Computed values

Ni3PtSi4 (Pm), +1.2% uniaxial strain along [001] by PET-OMAD-S (machine-learned potential) -> energy difference ΔE with respect to the unstrained lattice 0.761 meV atom⁻¹, uniaxial stress σ (positive in tension) 1.625 GPa
monoclinic ZrTi$_{3}$Si$_{3}$Ge (Pm, no. 6), (001) in-plane biaxial strain of +3.6% by PET-OMat-S (machine-learned potential) -> mean atomic volume 16.7 A^3/atom
trigonal Ir$_{2}$TlGe$_{2}$ (P$\bar{3}$m1, no. 164) by PBEsol (remark: without LO-TO splitting) -> highest phonon wavenumber at q = 0 (without LO–TO splitting) 281 1/cm
orthorhombic Ta$_{2}$O$_{5}$ (Cmmm, no. 65), (001) in-plane biaxial strain of +4.5% by RPBE -> hole effective mass m$_{h}$* harmonically averaged over directions 2.308 m₀
tetragonal YPd$_{2}$B$_{2}$C (I4/mmm, no. 139) by AM05 -> D(E) averaged from about 0.2 eV below to about 0.2 eV above E$_{F}$ 0.446 states/eV per atom
PbSi5C6 (P31m) by PBEsol (remark: without LO-TO splitting) -> highest phonon wavenumber at q = 0 (without LO–TO splitting) 877 1/cm
hexagonal ScB$_{3}$N$_{4}$ (P$\bar{6}$m2, no. 187), lattice parameters set to AlB$_{3}$N$_{4}$ values by rVV10 -> avg. NN distance r$_{NN}$ 1.567 Å, Sc-site bond length averaged over the 3 nearest neighbours 1.567 Å
cubic VNiSb (F$\bar{4}$3m, no. 216) by PBEsol -> magnetic moment per atom 0.66 Bohr magnetons per atom
SnO2, sheet by PET-OMAD-S+D3(BJ) (machine-learned potential) -> average in-plane Young's modulus of the sheet 121.3 N/m
triclinic SrFe$_{2}$P$_{4}$O$_{14}$ (P$\bar{1}$, no. 2), (001) in-plane biaxial strain of -1.5% by rSCAN (remark: not the ground state) -> largest on-site spin moment 4.216 μ_B
SnHfSiO6 (P2), -2% biaxial strain in the (001) plane by PBE -> energy difference ΔE with respect to the unstrained lattice 4.633 meV atom⁻¹, average in-plane stress (tensile positive) -1.665 GPa
monoclinic HfZr$_{2}$TiO$_{8}$ (Cm, no. 8), (010) in-plane biaxial strain of +0.75% by r2SCAN -> energy difference ΔE with respect to the unstrained lattice 1.432 meV atom⁻¹, average in-plane stress (tensile positive) 2.473 GPa
tetragonal Ga$_{2}$Al$_{2}$PAs$_{3}$ (P$\bar{4}$m2, no. 115) by PBEsol (remark: doubtful) -> ε(0) 13.2
FeCoPtNi (Pmmm) by LDA (VWN) -> magnetic moment per atom 1.36 Bohr magnetons per atom; vs expt.: Fe0.25Co0.25Ni0.25Pt0.25 (alloy, Fm-3m): saturation moment per atom = 1.456 μB (50 K, isothermal magnetization curve)
In (I4/mmm) by MACE-MPA-0 (machine-learned potential) (remark: doubtful) -> isotropic shear modulus μ (Hill approximation) 3.27 GPa, Young's modulus (Voigt–Reuss–Hill average) 9.46 GPa, C11 31.06 GPa, C12 28.14 GPa, C44 5.57 GPa, Poisson's ratio (Voigt–Reuss–Hill average) 0.446; vs expt.: shear modulus = 3.8 GPa (tetragonal), Young's modulus = 10.8 GPa (annealed), C11 = 44.5 GPa (single crystal, 293 K), C12 = 39.5 GPa (single crystal, 293 K), C44 = 6.6 GPa (tetragonal), Poisson's ratio = 0.455 (A6 (tetragonal))
cubic Al$_{3}$GaP$_{4}$ (P$\bar{4}$3m, no. 215), (111) in-plane biaxial strain of +0.8% by PET-OMat-S (machine-learned potential) -> mean atomic volume 21.1 A^3/atom
Cu2MnSn (Ama2), +1% uniaxial strain along [100] by PBEsol (remark: not the ground state) -> largest Cu–ligand distance in the first coordination shell 2.919 Å, strain averaged over the two transverse directions -0.260 %
CdGeI4, sheet by HSE06 -> computed minimum direct band gap 3.163 eV
cubic SrF2 (Fm-3m) by GW (G0W0 from PBE) -> computed energy gap 10.23 eV
rhombohedral MgCdSn$_{2}$O$_{6}$ (R3, no. 146), under an applied pressure of 5 GPa by HSE06@PBE -> computed energy gap 3.50 eV
tetragonal Cs$_{2}$HgF$_{4}$ (I4/mmm, no. 139), (001) in-plane biaxial strain of +1.5% by B3LYP -> computed energy gap 4.23 eV
trigonal LuF$_{3}$ (P$\bar{3}$m1, no. 164), (0001) in-plane biaxial strain of -1.2% by PBE -> mean atomic volume 13.5 A^3/atom
rock-salt GaN (Fm$\bar{3}$m, no. 225) by WC -> computed minimum direct band gap 2.297 eV; vs expt.: GaN (wurtzite, P63mc): band gap = 3.39 eV (298 K)
tetragonal SI$_{2}$ (P4$_{2}$/mnm, no. 136) by rSCAN -> hole effective mass m$_{h}$* harmonically averaged over directions 1.111 m₀
tetragonal CaAgCoAs$_{2}$ (I$\bar{4}$m2, no. 119), (110) in-plane biaxial strain of -1.5% by PBEsol (remark: not the ground state) -> strain along the (110) plane normal 2.158 %
ScF3 (R-3c) by HSE06 -> computed minimum direct band gap 8.655 eV
rhombohedral ZrSn$_{3}$S$_{8}$ (R$\bar{3}$m, no. 166), +1.6% [0001] uniaxial strain by HSE03 -> computed energy gap 1.27 eV
Ni by PBE -> C12 156.8 GPa, C44 127.8 GPa, largest on-site spin moment 0.649 μ_B, Poisson's ratio (Voigt–Reuss–Hill average) 0.294, polycrystalline longitudinal elastic wave velocity v$_{l}$ 5.982 km/s, polycrystalline shear wave velocity 3.230 km/s; vs expt.: C12 = 147.3 GPa (single crystal, 293 K, adiabatic), C44 = 125 GPa (cubic, single crystal, 298 K), ordered moment = 0.6 μB (fcc, for Ni, 0 K, neutron diffraction), Poisson's ratio = 0.31 (polycrystal, 295 K), longitudinal speed of sound = 6040 m/s, or 6.04 km/s (298 K), transverse speed of sound = 3.13 km/s (polycrystal)
tetragonal SnSiC$_{2}$ (P$\bar{4}$m2, no. 115), (110) in-plane biaxial strain of -1.5% by PBEsol -> mean atomic volume 12.7 A^3/atom
tetragonal InTe (I4/mcm, no. 140), (001) in-plane biaxial strain of +3% by PBEsol -> energy difference ΔE with respect to the unstrained lattice 7.740 meV atom⁻¹, average in-plane stress (tensile positive) 1.277 GPa
monoclinic ZrTi$_{3}$Si$_{4}$ (Pm, no. 6), (001) in-plane biaxial strain of -2% by PBE -> D(E) averaged from about 0.2 eV below to about 0.2 eV above E$_{F}$ 0.328 states/eV per atom, energy difference ΔE with respect to the unstrained lattice 11.24 meV atom⁻¹, average in-plane stress (tensile positive) -5.642 GPa
trigonal VSiCSn (P3m1, no. 156) by PBE -> formation energy per atom 0.74 eV per atom